At the PBE+U level, LiNiHfO₄ (Cmcm) shows a lattice constant a of 5.592 Å, a lattice constant b of 8.860 Å and a lattice constant c of 6.374 Å.
Experimentally, GaP (F-43m) has a hole mass of 0.5 m_e (298 K). At the PW91 level, zinc-blende gallium monophosphide (F-43m) shows a hole mass (harmonic mean over directions) of 0.196 m_e.
At the DFT (PBEsol) level, CaBaTi₂O₆ (Pmm2) shows a formation energy of -3.22 eV per atom.
According to DFT (PBE), In₅Sn₇ (I4mm) has a density of 6.266 g/cm³, a mean distance to the nearest neighbour of 3.113 Å, a lattice constant a of 8.786 Å, a lattice constant c of 9.648 Å and a mean distance from the In site to its first shell of neighbours of 3.376 Å.
According to DFT (PBE), titanium monosilicide (TiSi) (Cmmm) has a density of states within about 0.2 eV of the Fermi level of 0.539 states/eV per atom and a mean Fermi velocity of 4.429 10⁵ m/s.
At the PET-MAD-S 1.6+D3(BJ) (machine-learned potential) level, ordered Sc₀.₅In₀.₅N (Cm) (remark: without LO-TO splitting) shows a highest zone-center phonon of 637 cm⁻¹.
According to PBE+U, Sb₂Fe₂Ga₂O₉ (Pbam) has a largest spin moment on one atom of 4.300 μB.
At the DFT (PBE) level, MgZn₃S₂Se₂ (Pm) (shear strain of +1.2% between the [001] and [100] directions) shows an energy relative to the unstrained cell of 0.219 meV/atom and a shear stress of 0.262 GPa.
Experimentally, GaP0.5As0.5 (alloy, F-43m) has a band gap of 2.05 eV. At the PBE0@PBE level, Ga2PAs (P-4m2) shows a calculated band gap of 2.63 eV.
When LiI (Fm-3m) is measured, the electronic permittivity is 3.8 (tabulated) and the refractive index is 1.95 (activated scintillator). At the DFT (PBE) level, NaCl-type lithium iodide shows a mean electronic relative permittivity of 4.105, a long-wavelength refractive index (mean over directions) of 2.026 and a birefringence (extraordinary less ordinary index) of 0.000.
According to HSEsol, a sheet of HfVS4 has a largest spin moment on one atom of 1.395 μB.
According to DFT-LDA, Pb₂GeSe₃ (P-3m1) (shear strain of +1.2% between the [0001] and [1-100] directions) has an energy relative to the unstrained cell of 0.656 meV/atom and a shear stress of 0.700 GPa.